Within DFT-HSE06, S_O (site 1 of 6) in CoI₂O₆ (P2₁) (substituted fraction x = 1/24) is found to have a calculated width of the largest electronic gap close to EF of 3.816 eV, a calculated HOMO-LUMO gap of 3.816 eV, a net spin magnetic moment per cell of 12 μB and a largest atomic spin magnetic moment of 2.715 μB. As measured, undoped CoI2O6 (P21) has a band gap of 3.7 eV (powder, optical absorption edge).
Ta_Ti in a sheet of TiS₂ (titanium disulfide) (x_Ta = 6.25%) was studied in DFT (LDA), where its electronic DOS in a window of about ±0.4 eV centered on the Fermi energy equals 0.282 states/eV per atom.
The (101) surface plane of copper zinc bromide Cu₂ZnBr₄ (I-42m) (10.0 Å slab) was studied in DFT-r2SCAN, where its γ_surf equals 0.1 J m-2.
Within DFT (LDA), RuP (ruthenium monophosphide) (C2/m) is found to have an electronic DOS in a window of about ±0.4 eV centered on the Fermi energy of 0.488 states/eV per atom.
Within DFT-r2SCAN, Ti_Mn in L12 MnNi₃ (Pm-3m) (substituted fraction x = 1/8) is found to have a substitution energy of -0.8 eV.
Within r2SCAN+rVV10, Mo2VSe2Te4 (P3m1) is found to have a unit-cell parameter a of 3.478 Å and a lattice parameter c of 21.23 Å.
the lanthanum palladium phosphide La₂Pd₆P (R-3m) was studied in HISS, where its electronic DOS in a window of about ±0.2 eV centered on the Fermi energy equals 0.350 states/eV per atom.
Within DFT-HSE06, a neutral Zn interstitial in Zn4SSe3 (P-43m) (32-atom cell) is found to have a calculated width of the largest electronic gap close to EF of 1.617 eV and a calculated HOMO-LUMO gap of 0.294 eV.
A 2D slab of ordered Sb₂S₁.₅Te₁.₅ (P2/m) (3 monolayers) was studied in rVV10, where its ionization potential equals 5.2 eV.
Within DFT-PBEsol, the (110) surface plane of calcium tin sulfide CaSn₂S₃ (I4/mmm) (11.4 Å slab) is found to have an ionization potential of 4.2 eV.
In2TaNbO8 (P2) was studied in DFT (LDA) (remark: doubtful: it includes the strain energy of another functional's geometry), where its formation energy referenced to the P2/c phases of InTaO₄ and InNbO₄ equals -0.106 meV/atom.
The (10-10) surface plane of zirconium chromium germanide ZrCrGe (P-62m) (5.8 Å slab) was studied in DFT-PBEsol, where its electron work function equals 3.8 eV.
Within HSE03, BaCaCoWO6 (F-43m) is found to have a net magnetic moment μ of 0.3 μB/atom.
The (100) surface plane of magnesium yttrium sulfide MgY₂S₃ (I4/mmm) (7.6 Å slab) was studied in DFT-PBEsol (remark: doubtful), where its electronic DOS in a window of about ±0.2 eV centered on the Fermi energy equals 0.402 states/eV per atom.
intermetallic CaLa₂Zn (Immm) was studied in r2SCAN+SOC, where its enthalpy of formation equals -0.1 eV atom⁻¹.
intermetallic LaAu₂In₂ (I4/mmm) was studied in MACE-MPA-0 (machine-learned potential), where its lowest optical phonon frequency at Γ (imaginary shown as negative) equals 36.09 cm-1.
intermetallic EuZn₁₁ (I4₁/amd) was studied in DFT-PBEsol, where its bulk modulus B0 equals 88 GPa.
Neutral Ga_Rh in intermetallic CaRhGa₃ (I4mm) (25-atom supercell) was studied in DFT-r2SCAN, where its average displacement of first-nearest-neighbor atoms away from the defect site equals 0.056 Å and its maximum host-atom displacement equals 0.185 Å.
Within AM05, the scandium nickel gallium silicide Sc₄Ni₄Ga₃Si (P2/m) is found to have an electronic DOS in a window of about ±0.4 eV centered on the Fermi energy of 0.764 states/eV per atom.
Within DFT-r2SCAN, neutral V_Ti in zirconium titanium oxide Zr₃TiO (Pm-3m) (35-atom supercell) is found to have an electronic DOS in a window of about ±0.4 eV centered on the Fermi energy of 0.867 states/eV per atom.
Within vdW-DF2, the (11-20) surface plane of intermetallic SrGa₅ (P6/mmm) (6.8 Å slab) is found to have a calculated bandgap of 0.0 eV.
Neutral Mgᵢ in intermetallic MgInBi (F-43m) (24-atom simulation cell, with respect to the elemental phases) was studied in SCAN (remark: doubtful: it includes the strain energy of another functional's geometry), where its E_form equals 0.1 eV.
Neutral V_La in intermetallic CaLa₂Pt₂ (P4/mbm) (30-atom supercell) was studied in DFT-PBEsol, where its electronic DOS in a window of about ±0.4 eV centered on the Fermi energy equals 0.730 states/eV per atom.
Within DFT-PBEsol, neutral V_Rh (11-fold site) in intermetallic YRh₄Ga₂Al (R-3m) (32-atom simulation cell, with respect to the elemental phases) is found to have an E_form of 1.1 eV.
Within DFT-HSE06, the (10-10) surface plane of intermetallic SrAu₃ (R-3m) (12.1 Å slab) is found to have an electronic DOS in a window of about ±0.2 eV centered on the Fermi energy of 0.247 states/eV per atom.
Ti2WMoC4 (R3m) was studied in PET-OMat-S (machine-learned potential), where its atomic volume equals 10 Å³/atom.
Neutral V_Si (site 8 of 8) in SnGe₅Si₈ (R3m) (42-atom supercell) was studied in DFT-HSE06 (remark: doubtful: a label or description may not fit the structure that was computed), where its electronic DOS in a window of about ±0.4 eV centered on the Fermi energy equals 0.120 states/eV per atom.
Within rev-vdW-DF2, the (110) surface plane of intermetallic Rh₄Co₅ (I4/mmm) (10.8 Å slab) is found to have a net magnetic moment μ of 1.2 μB/atom.
Within r2SCAN+rVV10, Re_Nb in D022 niobium trialuminide (I4/mmm) (substituted fraction x = 1/9) is found to have an electronic DOS in a window of about ±0.4 eV centered on the Fermi energy of 0.212 states/eV per atom.
Within DFT-r2SCAN, the (110) surface of NaCaCoH6 (F-43m) (4.9 Å film) is found to have an E_vac − E_CBM of 2.0 eV.
The (0001) surface plane of intermetallic Sc₄Co₂Au (R-3m) (14.2 Å slab) was studied in DFT-PBEsol, where its γ_surf equals 1.3 J m-2.
Within B3PW91, BaLaAsSe (R3m) is found to have an atomic volume of 33 Å³/atom.